Computed values

crystal & space group & system & functional & remark & result & experiment \\
\hline
rhombohedral KCrS$_2$ (potassium chromium disulfide) & R3m & substitutional titanium on the chromium site (Ti$_\text{Cr}$), 1-in-7 replacement & HSE06 hybrid DFT & doubtful & calculated largest eigenvalue gap in the neighborhood of the Fermi level 1.931 eV & - \\
CaH2ZnSiO5 & Cc & - & HSE06 hybrid DFT & - & calculated largest eigenvalue gap in the neighborhood of the Fermi level 5.551 eV; calculated HOMO-LUMO gap 5.551 eV & - \\
stannite Cu2HgGeS4 & I-42m & Ag substituting for Ge, 1 in 5 & HSE06 hybrid DFT & - & calculated largest eigenvalue gap in the neighborhood of the Fermi level 0.920 eV; calculated HOMO-LUMO gap 0.000 eV & undoped Cu2HgGeS4 (high-temperature orthorhombic, Pmn21): band gap = 1.6 eV \\
monoclinic In$_2$GaN$_3$ & Cc & neutral oxygen in an interstitial position (O$_\text{i}$), 36-site supercell & PBEsol0 & - & calculated largest eigenvalue gap in the neighborhood of the Fermi level 2.021 eV; calculated HOMO-LUMO gap 2.021 eV & - \\
Ga6Te5Se & - & Hg substituting for Ga (site 2 of 6) in a sheet, 1 in 18 & r2SCAN meta-GGA & - & calculated largest eigenvalue gap in the neighborhood of the Fermi level 1.378 eV; calculated HOMO-LUMO gap 0.259 eV & - \\
Cs2NaMnH6 & P-3m1 & neutral Cs interstitial, 60-atom cell & DFT (PBEsol) & - & calculated largest eigenvalue gap in the neighborhood of the Fermi level 0.791 eV; calculated HOMO-LUMO gap 0.000 eV & - \\
AgGaTe2 & I-42d & - & DSH & - & calculated largest eigenvalue gap in the neighborhood of the Fermi level 1.484 eV; calculated HOMO-LUMO gap 1.484 eV & band gap = 1.32 eV (chalcopyrite, direct) \\
tetragonal ordered KLiS$_{0.5}$Se$_{0.5}$ & P4mm & neutral lithium vacancy (V$_\text{Li}$), 24-site supercell & DFT-LDA & - & calculated largest eigenvalue gap in the neighborhood of the Fermi level 2.529 eV; calculated HOMO-LUMO gap 0.000 eV & - \\
YInO3 & P63cm & Ca substituting for Y (site 2 of 2), 1 in 6 & HSE06 hybrid DFT & - & calculated largest eigenvalue gap in the neighborhood of the Fermi level 3.172 eV; calculated HOMO-LUMO gap 0.000 eV; cell spin magnetic moment 1 Bohr magnetons; max. atomic spin moment m$_s$ 0.104 Bohr magnetons & undoped YInO3 (P63cm): band gap = 3.8 eV (powder, diffuse reflectance edge) \\
orthorhombic ordered In$_{0.5}$Al$_{0.5}$P$_{0.5}$Sb$_{0.5}$ & P222$_1$ & - & r2SCAN+rVV10 & - & calculated largest eigenvalue gap in the neighborhood of the Fermi level 0.635 eV; calculated HOMO-LUMO gap 0.635 eV & - \\
orthorhombic MgVO$_3$ & Cmcm & - & HSE06 hybrid DFT & doubtful & calculated largest eigenvalue gap in the neighborhood of the Fermi level 4.028 eV & - \\
rhombohedral Cs$_2$Rb$_2$HgBi$_2$ & R$\bar{3}$m & substitutional antimony on the bismuth site (Sb$_\text{Bi}$), 25% Sb-doped & HSE06 hybrid DFT & - & calculated largest eigenvalue gap in the neighborhood of the Fermi level 0.921 eV; calculated HOMO-LUMO gap 0.921 eV & - \\
orthorhombic ordered Mg$_{0.25}$Zn$_{0.75}$Te & Amm2 & substitutional silver on the zinc site (Ag$_\text{Zn}$) (site 2 of 2), 1-in-12 replacement & DFT (PBEsol) & - & calculated largest eigenvalue gap in the neighborhood of the Fermi level 1.162 eV; calculated HOMO-LUMO gap 0.000 eV & undoped Mg0.25Zn0.75Te (alloy, F-43m): band gap = 2.4 eV (UV-vis-NIR transmittance) \\
monoclinic In$_3$GaAl$_2$As$_6$ & Pm & - & HSE06 hybrid DFT & - & calculated largest eigenvalue gap in the neighborhood of the Fermi level 1.164 eV; calculated HOMO-LUMO gap 1.164 eV & - \\
delafossite ScCuO$_2$ & R$\bar{3}$m & substitutional platinum on the copper site (Pt$_\text{Cu}$), 1-in-7 replacement & HSE06 hybrid DFT & doubtful: a missing or small moment may come from starting with too little spin, or none & calculated largest eigenvalue gap in the neighborhood of the Fermi level 2.678 eV; calculated HOMO-LUMO gap 0.000 eV & undoped ScCuO2 (3-layer polytype, R-3m): optical gap = 3.88 eV (powder, UV-vis absorption spectra) \\
orthorhombic CrSCl (chromium thiochloride) & Pmmn & - & HSE06 hybrid DFT & - & calculated largest eigenvalue gap in the neighborhood of the Fermi level 1.924 eV; calculated HOMO-LUMO gap 1.924 eV; max. atomic spin moment m$_s$ 2.946 Bohr magnetons & - \\